At the GW (G0W0@PBE) level, PtHfS2Se2 [Pm, no. 6] shows a calculated smallest direct gap of 1.397 eV.
At the LDA level, the lanthanum nitride LaN [Fm-3m, no. 225] (same cell size and shape as PrN) shows a calculated band gap of 0.00 eV.
According to PBEsol+D3(BJ), Ga2Na2Se3Te [P3m1, no. 156] (remark: doubtful: it includes the strain energy of another functional's geometry) has an energy of formation of -0.12 eV/atom.
According to GGA-PBE, the Ni-Fe compound NiFe [Pm-3m, no. 221] has a net moment of 1.74 μB/atom. As measured, Fe0.5Ni0.5 (alloy, Fm-3m) has a saturation moment per atom of 1.65 μB (magnetisation).
At the PET-MAD-S 1.6 (machine-learned potential) level, calcite-type NaNO3 (biaxial ε∥ = -1%, (0001) plane) (remark: without LO-TO splitting) shows a top optical phonon of 1370 cm-1. In the lab, NaNO3 (R-3c) shows a highest zone-centre phonon of 1384 cm⁻¹ (powder, film, micro-Raman).
According to GLLB-SC, cubic SnRb2Br6 (biaxial ε∥ = +0.5%, (110) plane) has a mean electron mass of 0.48 m_e.
According to GGA-PBE, 1T-NiTe2 (-3% [0001] uniaxial strain) has a density of states within about 0.2 eV of the Fermi level of 0.511 states/eV per atom and a mean Fermi velocity of 6.018 10⁵ m/s.
According to GGA-PBEsol, fluorite-type NiSi2 (+3% [001] uniaxial strain) has a calculated band gap of 0.00 eV.
According to PET-OMAD-S (machine-learned potential), the indium aluminum arsenide InAl2As3 [I-4m2, no. 119] has a shear modulus (Hill average) of 30.33 GPa, a Young's modulus (Hill average) of 78.34 GPa, an elastic constant C11 of 111.2 GPa, an elastic constant C12 of 28.18 GPa, an elastic constant C13 of 49.09 GPa and an elastic constant C33 of 88.06 GPa.
According to GFN1-xTB (tight binding), the niobium molybdenum tungsten selenide NbMo2WSe8 [Pmm2, no. 25] ((010) in-plane biaxial strain of +1.5%, no out-of-plane cell relaxation) has a calculated band gap of 0.00 eV.
According to GGA-PBEsol, the tantalum selenide Ta3Se8 [R-3, no. 148] (same cell size and shape as Ir3Se8) has a density of states within about 0.4 eV of the Fermi level of 0.580 states/eV per atom.
According to PET-MAD-S 1.6 (machine-learned potential), the lutetium indium nitride Lu3InN4 [C2/m, no. 12] (C2/m configuration, 46% heteroatomic pairs) has an energy relative to the C2/m order with 42% unlike pairs of 0.990 meV/atom.
According to PET-OMAD-S (machine-learned potential), the Pt-Zn-Ga compound Pt3Zn3Ga2 [Pmm2, no. 25] has an energy of formation of -0.38 eV/atom.
At the GGA-PBEsol level, the lanthanum aluminum silicide LaAlSi [I41md, no. 109] shows a volume of 22.2 Å³/atom.
At the GGA-PBEsol level, AlBNAs [Pmm2, no. 25] (P = 12 GPa) shows a volume of 11.3 Å³/atom.
At the GGA-PBEsol level, the zinc oxide ZnO [P42/mnm, no. 136] (biaxial ε∥ = +3%, (001) plane) shows a hole mass (harmonic mean over directions) of 0.333 m_e, an energy relative to the unstrained cell of 9.295 meV/atom and a mean in-plane stress, positive in tension of 4.311 GPa. When unstrained ZnO (wurtzite, P63mc) is measured, the hole mass is 0.59 m_e.
According to PW91, VNb2GeSi5 [I4mm] has a density of states within about 0.2 eV of the Fermi level of 0.356 states/eV per atom.
At the GGA-PBE level, AgCu2Ge [Pm] (on the lattice of AgCu2Sn) shows a calculated band gap of 0.00 eV.
According to PET-MAD-S 1.6 (machine-learned potential), the Ti-Al compound TiAl [P4/nmm, no. 129] (+1% [110] uniaxial strain) (remark: doubtful: it relaxed to a cell whose proportions differ from the given one's by over 8%) has a volume of 16.5 Å³/atom.
According to GGA-PBEsol, Y2AlSi2 [Immm] (+3% uniaxial strain along [010]) has a density of states within about 0.2 eV of the Fermi level of 0.492 states/eV per atom, an energy relative to the unstrained cell of 4.082 meV/atom and a uniaxial stress, positive in tension of 2.500 GPa.
According to GGA-PBEsol, the gallium aluminum arsenide Ga3AlAs4 [P3m1, no. 156] (+2.4% [0001] uniaxial strain) has an energy relative to the unstrained cell of 5.532 meV/atom and a uniaxial stress, positive in tension of 3.210 GPa.
According to GGA-PBE, the barium aluminum niobium oxide Ba2AlNbO6 [P4/mmm, no. 123] (remark: doubtful) has a hole mass (harmonic mean over directions) of 1.371 m_e.
According to RPBE, CaZn5 [P6/mmm] has a calculated band gap of 0.00 eV.
At the GGA-PBEsol level, Ruddlesden-Popper ZrBa2S4 ((001) in-plane biaxial strain of +1%, no out-of-plane cell relaxation) shows a mean distance to the nearest neighbour of 2.675 Å, a shortest distance from Zr to its first shell of neighbours of 2.492 Å and a longest distance from Zr to its first shell of neighbours of 2.557 Å.
At the GGA-PBEsol level, the platinum nickel silicide PtNi3Si4 [Pm, no. 6] (biaxial ε∥ = +1.5%, (001) plane) shows a lattice constant a of 5.309 Å, a lattice constant b of 3.459 Å, a lattice constant c of 5.601 Å, a density of 7.806 g/cm³, a mean distance to the nearest neighbour of 2.310 Å and a shortest distance from Ni to its first shell of neighbours of 2.253 Å.
At the r²SCAN+D3(BJ)-ATM level, InGaSe3 [R32] shows a volume of 23.4 Å³/atom.
According to GGA-PBE, an ultrathin sheet of gallium telluride GaTe (+2.4% equibiaxial in-plane strain) has a mean distance to the nearest neighbour of 2.607 Å, a height between the outermost atoms of 4.939 Å, a shortest distance from Ga to its first shell of neighbours of 2.481 Å and a longest distance from Ga to its first shell of neighbours of 2.732 Å.
At the MACE-MPA-0 (machine-learned potential) level, the gold cobalt selenide AuCoSe2 [R3m, no. 160] (remark: without LO-TO splitting) shows a top optical phonon of 231 cm-1.
According to PBE+D3(BJ), Si2N2O [Cmc21] (+0.5% biaxial strain in the (001) plane) has a mean electron mass of 0.45 m_e.
At the rev-vdW-DF2 level, SnGe3Se4 [Pm] shows a volume of 24.5 Å³/atom.
At the GGA-PBE level, the lanthanum manganese silicide LaMnSi2 [Cmcm, no. 63] (biaxial ε∥ = +1.2%, (100) plane) shows a density of states within about 0.2 eV of the Fermi level of 0.402 states/eV per atom, a spin polarisation near the Fermi level of -15.49 %, a largest spin moment on one atom of 1.990 μB, an energy relative to the unstrained cell of 2.915 meV/atom and a mean in-plane stress, positive in tension of 2.089 GPa. Experiment gives unstrained LaMnSi2 (TbFeSi2 type, Cmcm) an ordered moment of 2.07 μB (for Mn, neutron diffraction).
According to GFN1-xTB (tight binding), B8N6PAs [Pmm2, no. 25] has a volume of 10.1 Å³/atom.